{"formula": "In2O", "sg": "Fd-3m, cubic", "xc": "DD-r2SCANH", "calculated electronic band gap [eV]": 2.11}
{"formula": "BaFeS2O8", "sg": "P-3m1, trigonal", "case": "+0.75% [0001] uniaxial strain", "xc": "HSE06", "calculated electronic band gap [eV]": 3.85}
{"formula": "rock-salt VN", "sg": "Fm-3m", "case": "at 12 GPa", "xc": "rSCAN", "calculated electronic band gap [eV]": 0.00, "expt.": "VN (NaCl type, Fm-3m) at ambient pressure: band gap = 0 eV (a metal, no gap)"}
{"formula": "Mn3Fe3Pt2Ni2", "sg": "P4mm, tetragonal", "case": "at 1.5 gigapascals", "xc": "PBEsol", "calculated electronic band gap [eV]": 0.00}
{"formula": "Ni5Co2Sn", "sg": "I4/mmm, tetragonal", "case": "at 10 gigapascals", "xc": "HSE06", "calculated electronic band gap [eV]": 0.00}
{"formula": "SrN6", "sg": "P2_1/m, monoclinic", "case": "+1% [100] uniaxial strain", "xc": "revM11", "calculated electronic band gap [eV]": 10.34}
{"formula": "Ba2Ag4Sn2SeS5Te2", "sg": "P1", "xc": "r²SCAN", "calculated electronic band gap [eV]": 0.75}
{"formula": "HfTa2C", "sg": "Cmmm, orthorhombic", "case": "+1% [100] uniaxial strain", "xc": "LDA", "calculated electronic band gap [eV]": 0.00}
{"formula": "L12 Pt3Sn", "case": "+2% [111] uniaxial strain, lateral dimensions fixed", "xc": "HSE06", "calculated electronic band gap [eV]": 0.00}
{"formula": "In2Al4As3P3", "sg": "P3m1", "xc": "HSE06", "calculated electronic band gap [eV]": 1.48}
{"formula": "Ti4CN3", "sg": "Cmmm, orthorhombic", "case": "-0.8% [010] uniaxial strain", "xc": "r²SCAN", "calculated electronic band gap [eV]": 0.00}
{"formula": "Zr3TaNb8", "sg": "R3m", "xc": "r²SCAN", "calculated electronic band gap [eV]": 0.00}
{"formula": "BaTaNO2", "sg": "Imma, orthorhombic", "xc": "revM06", "calculated electronic band gap [eV]": 3.11, "expt.": "BaTaNO2 (cubic perovskite, Pm-3m): band gap = 1.8 eV (powder, diffuse reflectance)"}
{"formula": "Mg2NbN3", "sg": "C2/c, monoclinic", "case": "using the Mg2SbN3 cell parameters", "xc": "AM05", "calculated electronic band gap [eV]": 1.18}
{"formula": "W2CoPt2Ni", "sg": "P4mm", "xc": "MGGAC", "calculated electronic band gap [eV]": 0.00}
{"formula": "Sn3Pb2Si", "sg": "P3m1, trigonal", "xc": "HSE06", "calculated electronic band gap [eV]": 0.00}
{"formula": "V8CrMo", "sg": "C2/m", "xc": "SG4", "calculated electronic band gap [eV]": 0.00}
{"formula": "CoPdZrSi2", "sg": "C2, monoclinic", "xc": "r²SCAN", "calculated electronic band gap [eV]": 0.00}
{"formula": "Y2SiCrO8", "sg": "I-4, tetragonal", "xc": "MGGAC", "calculated electronic band gap [eV]": 1.10}
{"formula": "rock salt GaN", "case": "-0.75% equibiaxial strain in (110)", "xc": "r²SCAN", "calculated electronic band gap [eV]": 1.16, "expt.": "unstrained GaN (2H, P63mc): band gap = 3.44 eV (direct)"}
{"formula": "Bi2InS4Cl", "sg": "C2/m, monoclinic", "xc": "optB88-vdW", "calculated electronic band gap [eV]": 1.65}
{"formula": "SrIn2O4", "sg": "Ama2, orthorhombic", "xc": "SCAN", "calculated electronic band gap [eV]": 1.79, "expt.": "SrIn2O4 (tunnel structure, Pnma): band gap = 3.6 eV"}
{"formula": "Sn2Pb7Si", "sg": "Cm, monoclinic", "xc": "PBEsol", "calculated electronic band gap [eV]": 0.00}
{"formula": "SbGaO2S", "sg": "P4mm", "xc": "HSE06", "calculated electronic band gap [eV]": 1.80}